First-principles data

Calculations on Nb₁₁Ga₄ in P2/m, No. 10 with r2SCAN yield a volume of 17 Å³/atom.

Calculations on ZrMoAl₆ in P4/mmm, No. 123 with r²SCAN+rVV10 yield a bulk elastic modulus of 130 GPa.

Calculations on La7Tl3N2 in Cmmm with HSE06 yield a theoretical electronic band gap of 0.0 eV.

With r2SCAN, we obtain for Pd13Ge2 in P-1 a mass density of 11.33 g/cm^3, a formation energy ΔEcp relative to the most competing phases of 32 meV per atom, an E_coh of 4.29 eV per atom and a DOS at EF of 0.65 per eV per atom.

Calculations on FeCo₄Ga in P3m1, No. 156 (elements: metals) with r2SCAN yield a minimum anti-site pair energy of -0.14 eV.

Calculations on SrCuF₄ in I4/mcm, No. 140 with HSE06 yield a theoretical electronic band gap of 5.5 eV.

With HSE06, we obtain for Y₆Bi₁₇CoO₃₆ in P1, No. 1 a theoretical lowest direct bandgap of 2.46 eV.

Calculations on KRuO4 in I41/a with HSE06 yield a volume of 18 Å³/atom. In the lab, it shows a volume of 17.03 Å³/atom (diffraction).

With r2SCAN, we obtain for a dilute solid solution of technetium in ordered TiGe₀.₅Si₀.₅ in P2₁/m, No. 11 a Tc solution enthalpy of 0.13 eV, a ΔH_sol(Tc) at saturation of 1.23 eV and a volume change per Tc solute atom of -2.9 Å^3.

With r2SCAN, we obtain for BiZrO₄ in P1̄, No. 2 (element: Bi) an average Bi 4f7/2 screening shift of 1.11 eV.

Calculations on LaGeSb in Cmcm, No. 63 with r²SCAN+rVV10 yield a volume of 27 Å³/atom.

Calculations on TmRuZn(100) surface in Pnma, No. 62 with r2SCAN yield a γ_surf of 1.6 J m⁻².

With r2SCAN, we obtain for LiTl(210) surface in Pm3̄m, No. 221 a γ_surf of 0.6 J m⁻².

Calculations on BaHoAgTe₃ in Cmcm, No. 63 with r2SCAN (remark: 4f moments left out) yield a magnetic moment per atom of 0.0 μB per atom.

With r²SCAN+rVV10, we obtain for La3Ga5SnO14 in P321 a formation energy per atom of -2.7 eV per atom.

Calculations on the (331) surface of NiGaSn in F-43m (no spin) with r2SCAN yield a γ_surf of 1.1 J m⁻².